When substitutional vanadium on the Mo site in γ-molybdenum monocarbide (site fraction 1/18) is calculated with HSE (remark: doubtful: it includes the strain energy of another functional's geometry), the substitution energy E_sub is 0.06 eV.
When RuCo3NiAg3 (space group P1) is calculated with HSE (remark: doubtful: it includes the strain energy of another functional's geometry), the enthalpy of mixing ΔH_mix from the Cm end members RuCo₄Ag₃ and RuNi₄Ag₃ is -11.64 meV per atom.
When Cd substituting for In in Zr2InAl (space group I-4m2) (11.1% Cd) is calculated with HISS, the density of states within about 0.4 eV of the Fermi energy is 0.396 states/eV per atom.
We ran PET-OMat-S (machine-learned potential) on Gaᵢ× in tetragonal ordered In₀.₅Ga₀.₂₅Al₀.₂₅Te (space group I-42m, no. 121) (32-site supercell, all Δμ = 0 relative to the elemental phases) and found that its formation energy E_f is 0.54 eV.
When VCr3Fe10 (space group Amm2) is calculated with MACE-MPA-0 (machine-learned potential), the incompressibility is 167 GPa.
We ran optPBE-vdW on Li_Zn in hexagonal Zn₄PdHf (space group P6/mmm, no. 191) (site fraction 1/24) and found that its density of states within about 0.4 eV of the Fermi energy is 0.364 states/eV per atom.
When Zn_Mn (next to 4 Co and 4 Mn) in inverse Heusler GaCoMn₂ (space group F-43m, no. 216) (site fraction 1/16) is calculated with GGA-PBEsol (remark: doubtful), the substitution energy E_sub is 0.65 eV.
When orthorhombic Mn₃Cs₂Se₄ (space group Ibam, no. 72) is calculated with r²SCAN (remark: not the ground state), the computed max. energy gap near E_F is 1.369 eV and the computed highest occupied to lowest unoccupied eigenvalue gap is 1.369 eV.
Measurements on undoped SnS2 (4-layer polytype, P63mc) find a band gap of 2.22 eV (optical absorption). When Hf_Sn in 4H-tin disulfide (site fraction 1/8) is calculated with ωB97X, the computed max. energy gap near E_F is 6.075 eV and the computed highest occupied to lowest unoccupied eigenvalue gap is 6.075 eV.
We ran vdW-DF2 on orthorhombic VTi₂Si₂Ge (space group Cmmm, no. 65) (remark: doubtful: it includes the strain energy of another functional's geometry) and found that its formation enthalpy is -0.09 eV per atom.
We ran HSE12s on a (111) film of Pd6Zn2B (about 9 Å thick (on the ordered crystal's own axes), with Ni for the outermost Pd) and found that its computed energy band gap is 0.00 eV.
When Hg_Zn (site 1 of 3) in orthorhombic Zn₄Pt₃La₂Mg (space group C222, no. 21) (site fraction 1/12) is calculated with r2SCAN+SOC, the density of states within about 0.4 eV of the Fermi energy is 0.495 states/eV per atom.
We ran GGA-PBEsol on the monoclinic CrV₄Ti (010) surface (space group C2/m, no. 12) (10.4 Å thick film) and found that its E_surf is 2.53 J m-2.
When undoped Ga2Te3 (F-43m) is measured, the band gap is 1.1 eV (298 K). When Ti_Ga in tetragonal gallium(III) telluride (Ga₂Te₃) (space group I4₁md, no. 109) (site fraction 1/12) is calculated with GW (G0W0 from r2SCAN) (remark: doubtful), the computed max. energy gap near E_F is 0.943 eV and the computed highest occupied to lowest unoccupied eigenvalue gap is 0.943 eV.
We ran HSE06+D3(BJ) on v_Cl× in rhombohedral Y₂GeCl₂ (space group R-3m, no. 166) (35-site supercell, all Δμ = 0 relative to the elemental phases) (remark: doubtful: it includes the strain energy of another functional's geometry) and found that its formation energy E_f is 4.75 eV.
We ran r²SCAN on the (11-20) surface of rhombohedral potassium tribromide (KBr₃) (space group R-3m, no. 166) (10.6 Å thick film) and found that its computed direct band gap is 2.213 eV.
When a (100) film of SrScSn (about 7 Å thick (on the ordered crystal's own axes), with Mn for the outermost Sc) is calculated with GGA-PBEsol, the average nearest-neighbour interatomic distance is 2.976 Å, the out-of-plane distance between the outermost atoms is 4.650 Å and the minimum distance d_min from a substitution site to any atom in the rest of the slab is 2.795 Å.
When orthorhombic lead cyanamide (PbCN₂) (space group Pnma, no. 62) is calculated with HSE12s, the computed direct band gap is 2.875 eV.
When Hᵢ× in orthorhombic Pb₇Se₄Te₃ (space group Immm, no. 71) (28-site supercell, all Δμ = 0 relative to the elemental phases) is calculated with HSE (remark: doubtful: it includes the strain energy of another functional's geometry), the formation energy E_f is 1.46 eV.
We ran HSE on the (001) surface of TaV5W6 (space group Immm) (6.5 Å film) and found that its work function φ is 5.02 eV.
When Ba3CaTe4 (space group Cmmm) is calculated with GGA-PBEsol, the volume is 39.2 Å^3/atom.
When a (0001) thin film of Bi₃Mn₂ (about 9 Å thick, with titanium in place of the outermost manganese) is calculated with PBEsol+DMFT, the max. long-lived d moment (PM state) is 3.153 Bohr magnetons and the highest instantaneous on-site magnetic moment of the d electrons is 3.360 Bohr magnetons.
When a neutral Hf vacancy in a sheet of Hf2TaSe6 (27-atom cell) is calculated with r²SCAN, the out-of-plane distance between the outermost atoms is 3.240 Å, the average nearest-neighbor outward relaxation at the defect site is 0.017 Å and the largest displacement of a host atom is 0.205 Å.
We ran r2SCAN+D3(BJ) on Ba4AsP (space group P4/mmm) and found that its volume is 38.3 Å^3/atom.